At the SCAN level, cuprite Cu₂O (-0.5% (001) biaxial strain) shows a cell volume per atom of 12.7 Å^3/atom. Measurements on unstrained Cu2O (Pn-3m) find a volume of 12.96 Å³/atom (diffraction).